DFT results

Ti4TaGe3 (space group I4/mcm), neutral Ta vacancy, 32-atom cell, from the pure elements by PET-OMAD-S (machine-learned potential) => formation energy 1.9 eV
trigonal GeSb₄Se₄ (space group P3̄m1, #164) by rVV10 => shear modulus (Hill average) 23.83 GPa, Young's modulus (Hill average) 59.72 GPa, elastic constant C11 87.96 GPa, elastic constant C12 24.63 GPa, elastic constant C13 27.58 GPa
tetragonal NiPt₂Mg (space group I4/mmm, #139), (100) facet, 5.9 Å film by r²SCAN => surface energy 1.9 J/m²
fergusonite-type MoCaO₄, scandium substituting for molybdenum, 1 in 4 by HSE => computed widest gap near the Fermi level 2.234 eV, computed gap between filled and empty levels 0.662 eV, net spin moment of the cell 3 μB, largest spin moment on one atom 0.801 μB; vs measured: undoped MoCaO4 (I41/a): band gap = 4.76 eV (single crystal, optical absorption edge)
triclinic Na₂SVO₄F₃ (space group P1̄, #2), neutral hydrogen interstitial, 44-atom cell by GGA-PBEsol => net spin moment of the cell 9 μB, largest spin moment on one atom 1.782 μB
monoclinic Ru₂Zr₃Si₄ (space group C2/m, #12), (010) facet, 8.0 Å film by r²SCAN => mean distance to the nearest neighbour 2.487 Å, distance between the film's outermost nuclei 6.242 Å, shortest distance between two atoms 2.297 Å
Hf2Sn2Ge4SO15 (space group Cm), far pair by mBEEF (remark: doubtful: it includes the strain energy of another functional's geometry) => interaction energy of the pair (negative for attraction) -0.780 eV
InGaSb2 (space group Pmc21), (110) surface, 15.4 Å film by SevenNet-l3i5+D3(BJ) (machine-learned potential) => surface energy 0.5 J/m²
tetragonal NiTi₂B₂ (space group P4/mbm, #127), palladium substituting for nickel, 1 in 8 by r²SCAN+rVV10 => density of states within about 0.4 eV of the Fermi level 0.559 states/eV per atom
rhombohedral FeBiO₃ (space group R3c, #161), rhenium substituting for iron, 1 in 8 by r²SCAN+rVV10 (remark: doubtful: the moment doesn't fit the electron count, so bands are partly filled on this k-mesh) => net spin moment of the cell 2.295 μB, largest spin moment on one atom 3.853 μB
tetragonal Sn₄NbTi (space group I4/mcm, #140) by r²SCAN+rVV10 => density of states within about 0.4 eV of the Fermi level 0.578 states/eV per atom
tetragonal SnPd₄Ca₂Si₃ (space group P4̄m2, #115), gallium substituting for silicon (5-fold site), 1 in 12 by r²SCAN => substitution energy 0.1 eV